Calculated properties

| Crystal | Space group | Case | experiment | Method | Remark | Result |
|---|---|---|---|---|---|---|
| rhombohedral ordered MnSe0.5Te0.5 | R3m | - | - | TPSS | not the ground state; doubtful | DOS within ~0.2 eV of E_F 0.200 states/eV per atom; spin polarization P close to the Fermi level -32.42 % |
| monoclinic GeSn2O3 | P2_1/m | - | - | PBEsol | - | volume 16.2 A^3/atom |
| hexagonal ZnO | P6_3/mmc | - | ZnO (P63mc): band gap 3.37 eV (300 K) | HSE06@PBE | - | theoretical E_g^dir 2.368 eV |
| orthorhombic ordered In0.25Ga0.75N | Amm2 | (010) in-plane biaxial strain of -1.5% | - | GFN1-xTB (tight binding) | - | E_strain 3.432 meV atom⁻¹; mean in-plane stress σ_∥ (positive = tensile) -2.723 GPa |
| CdFe4P4S | I4/mmm | - | - | MACE-MPA-0 (machine-learned potential) | - | softest optical mode frequency at q = 0 (negative if unstable) -221.0 cm^-1 |
| Cr2CoPb | Fm-3m | - | - | PBE | - | magnetic moment per atom 2.00 μB per atom |
| In2PAs | P3m1 | - | - | PBE | - | ρ_calc 4.974 g cm⁻³; mean distance to the closest neighbouring atom 2.610 Å; cell length a 4.285 Å; lattice parameter c 7.044 Å; ⟨d⟩ from the In site to its 4 NNs 2.630 Å |
| rutile MgF2 | P4_2/mnm | - | optical gap 11.8 eV (single crystal) | PBEsol | - | theoretical band gap 6.73 eV |
| tetragonal HfNbC2 | P4/mmm | (100) in-plane biaxial strain of -1.6% | - | PET-MAD-S 1.6 (machine-learned potential) | - | E_strain 10.65 meV atom⁻¹; mean in-plane stress σ_∥ (positive = tensile) -9.331 GPa |
| hexagonal MnMoN2 | P-6m2 | under an applied pressure of 3 GPa | - | PET-OMat-S (machine-learned potential) | - | volume 9.2 A^3/atom |
| tetragonal Hf2Ni2Sn | P4_2/mnm | - | a = 7.031, c = 6.761 Å (single crystal, X-ray diffraction) | PBE | - | cell length a 7.070 Å; lattice parameter c 6.748 Å |
| monoclinic CrGa4 | C2/m | (001) in-plane biaxial strain of +2% | - | PBE | - | distance from chromium to the furthest atom in its first coordination sphere 2.920 Å; out-of-plane strain normal to (001) -1.466 % |
| orthorhombic TaNb3As2Bi2 | Pmm2 | +4.5% strain applied along the [001] axis | - | LDA | - | volume 20.0 A^3/atom |
| trigonal PbC5 | P3m1 | - | - | rSCAN | doubtful: it includes the strain energy of another functional's geometry | ΔH_f 1.39 eV per atom |
| orthorhombic FeNi3B2 | Fmm2 | +2% strain applied along the [010] axis | - | PET-OMat-S (machine-learned potential) | not the ground state | E_strain 3.099 meV atom⁻¹; uniaxial stress (+ tensile, − compressive) 5.438 GPa |
| tetragonal WO3 | P4/ncc | - | WO3 (P21/c): smallest direct gap 3.5 eV (direct optical gap, photoelectrochemical) | WC | - | theoretical E_g^dir 0.993 eV |
| wurtzite AlN | P63mc | -1.2% uniaxial strain along [0001] | unstrained AlN (P63mc): volume 10.43 Å³/atom (diffraction) | PBE+D3(BJ) | - | volume 10.4 A^3/atom |
| monoclinic NiSnNb2O8 | C2/m | (001) in-plane biaxial strain of -1% | - | PBE+U | - | hole conductivity effective mass (directional harmonic mean) 1.458 m_e; highest spin moment of any atom 1.743 μB |
| cubic LiI | Fm-3m | - | Poisson's ratio 0.262 (NaCl structure, polycrystal, 298 K, Voigt-Reuss-Hill average of single-crystal constants, from single-crystal elastic constants), longitudinal speed of sound 2.846 km/s (isotropic speed), transverse speed of sound 1.609 km/s (NaCl structure, polycrystal, derived from elastic constants and density, VRH average), Debye temperature 178 K (rocksalt, from elastic constants, low-temperature limit) | PBE+D3(BJ) | - | polycrystalline Poisson's ratio ν (Hill average) 0.223; longitudinal wave speed c_L in a polycrystal 3.293 km s⁻¹; transverse elastic wave velocity in the polycrystal 1.967 km s⁻¹; Debye temperature from elastic constants 221.0 K |
| Sc3BSn | Pm-3m | +2% uniaxial strain along [111], other dimensions held | - | LDA | without LO-TO splitting | ω_max(Γ) 473 cm^-1 |
| WSiC2 | P3m1 | +1.5% biaxial strain in the (0001) plane | - | PET-OMat-S (machine-learned potential) | - | softest optical mode frequency at q = 0 (negative if unstable) 134.4 cm^-1 |
| wurtzite ZnSe | P6_3mc | - | ZnSe (F-43m): shear modulus 29.1 GPa, Young's modulus 69 GPa, Poisson's ratio 0.306 (polycrystal, ultrasonic pulse-echo overlap), longitudinal speed of sound 4.58 km/s | PBE+D3(BJ) | - | G_H 26.80 GPa; E_Hill 70.56 GPa; energy relative to zinc blende 5.37 meV atom⁻¹; polycrystalline Poisson's ratio ν (Hill average) 0.316; longitudinal wave speed c_L in a polycrystal 4.334 km s⁻¹ |
| Al3As2Sb | I-4m2 | - | - | PBEsol | - | hole conductivity effective mass (directional harmonic mean) 0.206 m_e; G_H 34.94 GPa; E_Hill 88.88 GPa; elastic constant C11 119.1 GPa; elastic constant C12 27.54 GPa |
| cubic Li3Bi | - | [111] axis strained by -2.25%, remaining dimensions unchanged | - | LDA (VWN) | - | hole conductivity effective mass (directional harmonic mean) 0.188 m_e |
| trigonal CdZnSeTe | P3m1 | +1.6% strain applied along the [11-20] axis | - | PBEsol | - | cell length a 4.287 Å; lattice parameter c 7.017 Å; ρ_calc 5.651 g cm⁻³; mean distance to the closest neighbouring atom 2.541 Å; shortest bond length from Cd to its first coordination sphere 2.641 Å; distance from cadmium to the furthest atom in its first coordination sphere 2.806 Å |
| orthorhombic Mg2TiB6 | Cmmm | - | - | PBE | - | DOS within ~0.2 eV of E_F 0.222 states/eV per atom |
| ScBiSb2S6 | - | nanosheet | - | PBEsol | - | theoretical E_g^dir 1.522 eV |
| CdCl2-type NiCl2 | R-3m | - | - | vdW-DF-C09 | without LO-TO splitting | ω_max(Γ) 270 cm^-1 |
| rhombohedral ordered Sr0.5Ca0.5F2 | R-3m | - | - | PBEsol | - | volume 14.6 A^3/atom |
| LaI2 | - | nanosheet, +0.8% in-plane biaxial strain | - | r2SCAN | - | DOS within ~0.2 eV of E_F 0.390 states/eV per atom; E_strain 1.550 meV atom⁻¹; average in-plane stress (tensile positive) 0.522 N/m |
| tetragonal Zn2AsH | P4/mmm | - | - | PBE | - | volume 14.8 A^3/atom |
| monoclinic ordered GeS0.5Se1.5 | C2 | -0.8% strain applied along the [001] axis | - | r2SCAN | - | softest optical mode frequency at q = 0 (negative if unstable) 57.44 cm^-1; average high-frequency dielectric constant 6.265; long-wavelength refractive index n_∞ averaged over polarisation directions 2.503 |